Computed values

gallium(III) nitride by GFN1-xTB (tight binding) -> stiffness matrix element C44 42.49 GPa, VRH Poisson's ratio 0.270, Vickers hardness (empirical model) 7.989 GPa, longitudinal wave speed c_L in a polycrystal 5.598 km s⁻¹, transverse elastic wave velocity in the polycrystal 3.140 km s⁻¹, Debye temperature Θ_D from the average sound velocity 443.0 K [lab value: C44 = 101 GPa (wurtzite), Poisson's ratio = 0.23 (wurtzite), Knoop hardness = 10.8 GPa (wurtzite, 300 K), longitudinal speed of sound = 7.8 km/s (from the single-crystal elastic constants), transverse speed of sound = 4.444 km/s (single crystal, average of measured single-crystal elastic constants), Debye temperature = 592 K (calorimetric, T→0 limit from published cryogenic heat capacities)]
MgZnGa4O8 in F-43m by LDA -> average electron effective mass 0.26 m0
CaScBiTe2Se2 in P2/m by PET-OMat-S (machine-learned potential) -> volume per atom 30.7 Å³/atom
NbAl in C2/m by GGA-PBEsol -> mean bond length between the Nb site and its 12 nearest neighbours 2.871 Å
Ag3Bi2 in P-3m1 by GGA-PBEsol (remark: without LO-TO splitting) -> maximum zone-center phonon frequency (no LO-TO splitting) 148 cm^-1
monoclinic ZrSSe in C2/m, monoclinic, uniaxial strain ∥ [010]: -0.75% by PBE+D3(BJ) -> cell length a 13.38 Å, lattice parameter b 3.662 Å, c 6.385 Å, theoretical density 4.858 g cm⁻³, ⟨d_NN⟩ 2.586 Å, shortest bond length from Se to its first coordination sphere 2.678 Å
monoclinic PbSnSi₄Ge₆ in Pm, monoclinic by r²SCAN -> shortest bond length from Ge to its first coordination sphere 2.403 Å, longest center-to-vertex distance in the Ge coordination polyhedron 2.711 Å
CsCl-type ruthenium aluminide, uniaxial strain ∥ [001]: -2.4% by GGA-PBE -> theoretical density 7.919 g cm⁻³, ⟨d_NN⟩ 2.594 Å, shortest bond length from Ru to its first coordination sphere 2.594 Å, longest center-to-vertex distance in the Ru coordination polyhedron 2.594 Å, average Poisson strain 0.779 % [lab value: unstrained RuAl (B2, Pm-3m): density = 7.95 g/cm³]